DFT results

Q: What does HSE06 hybrid DFT give for rhombohedral Pb4SSe2Te (R3m) (biaxially strained by +3% in the (11-20) plane, cell otherwise fixed)?
A: The ⟨d_NN⟩ is 2.959 Å, the d_min(S–first shell) is 2.842 Å and the longest S bond length in the first coordination shell is 3.353 Å.

Task: estimate the r2SCAN meta-GGA result for cubic Be4OSe3 (P-43m) (uniaxial [110] strain of +2%, laterally clamped).
Answer: calculated energy gap 2.00 eV

Task: estimate the HSE06 hybrid DFT result for tetragonal BiYZr (P4/nmm).
Answer: cell volume per atom 26.4 Å3/atom

Task: estimate the SevenNet-0 (machine-learned potential) result for LiPbCl3 (Pm).
Answer: E_form -1.47 eV atom⁻¹

Q: What does r2SCAN+rVV10 give for trigonal MoNbZr (P3m1)?
A: The cell volume per atom is 18.5 Å3/atom.

Task: estimate the DFT (PBEsol) result for chalcopyrite As2MgSi ([001], [100] shear strain component = +3.6%) (remark: doubtful).
Answer: static ε_r 12.6

Task: estimate the r2SCAN meta-GGA result for trigonal CaClNSr (P-3m1).
Answer: E_form -1.73 eV atom⁻¹

Task: estimate the SG4 result for trigonal TiW5 (P-3m1).
Answer: E_form -0.08 eV atom⁻¹

Q: What does r2SCAN-L give for trigonal AlBr6CdRb (P312)?
A: The E_form is -1.41 eV atom⁻¹.

Task: estimate the HSE06 hybrid DFT result for AlCTi2 MAX phase (P63/mmc).
Answer: calculated energy gap 0.00 eV
In experiments on it, the band gap is 0 eV (MAX phase, a metal, no gap).

Task: estimate the r2SCAN meta-GGA result for rhombohedral BaNa4P2 (R-3m) (fixed Na4BaAs2 cell).
Answer: ⟨d_NN⟩ 3.011 Å and avg. NN distance at the P site (10 neighbors) 3.215 Å

Q: What does PET-OMat-S (machine-learned potential) give for hexagonal NRuW2 (P-6m2)?
A: The K_0 is 308 GPa.

Task: estimate the HSE06 hybrid DFT result for orthorhombic O4TaY (Cmc21).
Answer: cell volume per atom 13.2 Å3/atom
Experiment gives O4TaY (P2/c) a volume of 12.21 Å³/atom (diffraction).

Q: What does PET-MAD-S 1.6 (machine-learned potential) give for monoclinic CuTa2W2 (C2/m) (remark: without LO-TO splitting)?
A: The ω_max(Γ) is 186 cm-1.

Task: estimate the r2SCAN meta-GGA result for cubic MgMo2S4 (Fd-3m).
Answer: crystal density 4.303 g/cm³, ⟨d_NN⟩ 2.390 Å, cell length a 10.21 Å and avg. NN distance at the S site (4 neighbors) 2.441 Å

Q: What does LDA (VWN) give for tetragonal Ag2Au4CdZn (I4/mmm) (uniaxial strain ∥ [110]: +1%)?
A: The DOS near E_F (about ±0.2 eV) is 0.294 states/eV per atom.

Task: estimate the HSEsol result for rhombohedral HfMgO6Sc2 (R-3).
Answer: cell volume per atom 11.9 Å3/atom

Q: What does PET-OMat-S+D3(BJ) (machine-learned potential) give for monoclinic C2Cl4S2 (P21/c)?
A: The cell volume per atom is 22.3 Å3/atom.

Q: What does PET-OMat-S (machine-learned potential) give for BaSrZnGa (R3m)?
A: The lowest Γ-point phonon frequency excluding acoustic modes (imaginary reported as negative) is 48.91 cm-1.

Q: What does DFT (PBEsol) give for rhombohedral Al5InN4P2 (R3)?
A: The E_form is -0.76 eV atom⁻¹.

Task: estimate the HSE06 hybrid DFT result for ZnIn2Se4 (P-42m).
Answer: calculated energy gap 1.82 eV
Measurements on ZnIn2Se4 (phase not stated) find a band gap of 1.82 eV (single crystal, photoelectric measurements).

Q: What does r2SCAN meta-GGA give for orthorhombic Al7Ir (Cmmm)?
A: The DOS near E_F (about ±0.2 eV) is 0.311 states/eV per atom.

Q: What does DFT (PBEsol) give for orthorhombic Ge3SiSn4 (Pmm2)?
A: The lowest Γ-point phonon frequency excluding acoustic modes (imaginary reported as negative) is 29.83 cm-1.

Task: estimate the r2SCAN meta-GGA result for orthorhombic MgO6Pt3 (Cmmm).
Answer: calculated energy gap 0.47 eV